DFT (LDA) predicts that a (110) slab of tetra-auricupride (AuCu) (t_film = 8.1 Å) has an electronic DOS in a window of about ±0.2 eV centered on the Fermi energy of 0.319 states/eV per atom.
EAM (force field) predicts that AgAl₄ intermetallic in No. 12 has a mean atomic volume of 16.7 Å³ per atom.
DFT (LDA) predicts that a sheet of α-PtO2 in P-3m1 (1 layer) has an E_vac − E_VBM of 7.08 eV.
HSE06@PBE gives neutral Va(O) (site 2 of 3) in Li₅SbO₅ in No. 12 (33-site supercell) a theoretical largest gap near E_F of 2.023 eV and a theoretical HOMO-LUMO gap of 2.023 eV.
DFT (PBE) predicts that a (110)-oriented Li₄C₂PN₃ surface in No. 38 (t_film = 6.0 Å) has a conduction band minimum below the vacuum level of 1.75 eV.
Measurements on BaZr0.5Sn0.5O3 (alloy, Pm-3m) find a band gap of 4.2 eV (UV-vis diffuse reflectance at room temperature). DFT (r2SCAN) predicts that barium zirconium tin oxide (Ba₂ZrSnO₆) in No. 225 has a theoretical bandgap energy of 4.77 eV.
DFT (r2SCAN) predicts that Pb substituting for Sb (site 2 of 2) in a sheet of GeSb2Te4 (25% Pb) (remark: doubtful) has an E_vac − E_F of 5.06 eV.
DFT (PBE) gives ordered Hf₀.₂₅Zr₀.₂₅Ti₀.₅SiGe in No. 3 (remark: doubtful: it includes the strain energy of another functional's geometry) an excess enthalpy over a mechanical mixture of P2 ZrTiSi₂Ge₂ and P2 HfTiSi₂Ge₂ of -0.787 meV per atom.
DFT (PBEsol) predicts that a (101̄0)-oriented L11 NiCu surface (t_film = 4.3 Å) has an E_vac − E_F of 4.94 eV.
optB88-vdW predicts that Sc(Ti) in tungsten titanium oxide (WTiO₄) in No. 44 (substitution level 1/4) has an electronic DOS in a window of about ±0.4 eV centered on the Fermi energy of 0.295 states/eV per atom.
DFT (PBEsol) gives a (110) slab of YPtZn intermetallic in No. 107 (t_film = 7.5 Å) a mean nearest-neighbor separation of 2.721 Å, a slab thickness d between the centres of the outermost atoms of 5.254 Å and a shortest interatomic distance of 2.565 Å.
DFT (PBE) predicts that neutral Ge(Cr) in a sheet of ordered Ge₀.₅Si₀.₅CrSe₃ (30-site supercell) (remark: doubtful: the moment doesn't fit the electron count, so bands are partly filled on this k-mesh) has a net spin magnetic moment per cell of 14.5 μ_B and a largest local magnetic moment (spin contribution) of 2.858 μ_B.